At the SevenNet-0 (machine-learned potential) level, HCoO$_{2}$ in Pnnm shows a volume of 8 A^3/atom. When HCoO2 (P63/mmc) is measured, the volume is 7.77 Å³/atom (diffraction). According to rev-vdW-DF2, rhombohedral Mn₂AsBr in R3m, #160 has a volume of 21 A^3/atom. According to PET-OMat-S (machine-learned potential), NiCu$_{3}$Al$_{4}$ in Pmmm has a volume of 13 A^3/atom. At the PET-OMat-S (machine-learned potential) level, TaSiC$_{2}$ in P3m1 shows a volume of 12 A^3/atom. At the PBE+D3(BJ) level, NbW$_{3}$S$_{4}$Se$_{4}$ in P3m1 shows a volume of 19 A^3/atom. At the DFT-PBE level, Ni in Fm-3m shows a volume of 11 A^3/atom. When it is measured, the volume is 10.94 Å³/atom (diffraction). According to PET-MAD-S 1.6 (machine-learned potential), Mg$_{3}$Cu$_{5}$ in C222 (uniaxial strain ε = +2% along [001]) has a volume of 14 A^3/atom. According to RPBE, NiAl$_{2}$ in Immm has a volume of 14 A^3/atom. At the MACE-MPA-0+D3(BJ) (machine-learned potential) level, beta-Si$_{3}$N$_{4}$ (-1.2% (0001) biaxial strain) shows a volume of 10 A^3/atom. In experiments on unstrained Si3N4 (P63/m), the volume is 10.39 Å³/atom (200 K, diffraction). According to RPBE, spinel CdIn$_{2}$O$_{4}$ in Fd$\bar{3}$m (-3% (110) biaxial strain) has a volume of 15 A^3/atom. As measured, unstrained CdIn2O4 (Fd-3m) has a volume of 13.75 Å³/atom (diffraction). At the DFT-PBE level, FePd$_{3}$PtNi$_{3}$ in P$\bar{4}$m2 shows a volume of 13 A^3/atom. According to r2SCAN+rVV10, HfMo5CN5 in P3m1 (-2.25% biaxial strain in the (0001) plane) has a volume of 10 A^3/atom. At the DFT-PBEsol level, ScN in Fm-3m (at 9 GPa) shows a volume of 11 A^3/atom. Measurements on ScN (Fm-3m) at ambient pressure find a volume of 10.94 Å³/atom (diffraction). According to DFT-PBEsol, Ca2Ti2MnO8 in C2/m (+1% biaxial strain in the (001) plane) has a volume of 12 A^3/atom. At the DFT (LDA) level, Al$_{2}$AsN in P4/mmm (uniaxial strain ε = -3% along [100]) shows a volume of 13 A^3/atom. According to DFT-PBEsol, InGaNSb in R3m (+2% (0001) biaxial strain) has a volume of 22 A^3/atom. According to DFT-r2SCAN, NbWMoSi$_{6}$ in Fmm2 (-2.4% (001) biaxial strain) has a volume of 13 A^3/atom. According to rev-vdW-DF2, InBN$_{2}$ in C2/m has a volume of 11 A^3/atom. At the PET-OMAD-S (machine-learned potential) level, CrN in P6$_{3}$/mmc shows a volume of 8 A^3/atom. Experimentally, CrN (Fm-3m) has a volume of 8.92 Å³/atom (diffraction). According to DFT-PBE, ordered GeS$_{0.5}$Se$_{0.5}$ in P4/mmm has a volume of 21 A^3/atom. At the rev-vdW-DF2 level, ordered W$_{0.5}$Mo$_{0.5}$SeTe in P3m1 shows a volume of 23 A^3/atom. According to r2SCAN+D3(BJ), SrMgH$_{4}$ in Cmc2$_{1}$ (at 2 GPa) has a volume of 12 A^3/atom. At the DFT-PBEsol level, PbZnSSe in P4/mmm shows a volume of 22 A^3/atom. At the MACE-MPA-0+D3(BJ) (machine-learned potential) level, LiTaO$_{3}$ in Pnma shows a volume of 10 A^3/atom. When LiTaO3 (R3c) is measured, the volume is 10.56 Å³/atom (diffraction). According to MACE-MPA-0 (machine-learned potential), Au6GaAlF12 in R-3m (at 5 GPa) has a volume of 14 A^3/atom. According to AM05, MoAg in Cmmm (uniaxial strain ε = +1.5% along [100]) has a volume of 16 A^3/atom. At the PBE+D3 level, Cu2ZnSnSe4 in I-42m shows a volume of 23 A^3/atom. In the lab, it shows a volume of 22.93 Å³/atom (diffraction). According to DFT-PBEsol, Re$_{4}$As$_{6}$S$_{3}$ in R3m (uniaxial strain ε = -1% along [11$\bar{2}$0]) has a volume of 18 A^3/atom. According to DFT-PBEsol, MgBi$_{2}$TiO$_{6}$ in R$\bar{3}$ (+1% (0001) biaxial strain) has a volume of 12 A^3/atom. At the DFT-PBE level, ordered Si$_{2}$Ge$_{0.5}$Sn$_{0.5}$C in Pm (Pm-ordered, unlike-pair fraction 71%) shows a volume of 17 A^3/atom. At the DFT-PBE level, Pd4Bi3Sb in P-6m2 shows a volume of 23 A^3/atom. At the CHGNet 0.3.0 (machine-learned potential) level, MnCoNi$_{2}$ in Pmmm (uniaxial strain ε = -1.5% along [001]) shows a volume of 11 A^3/atom.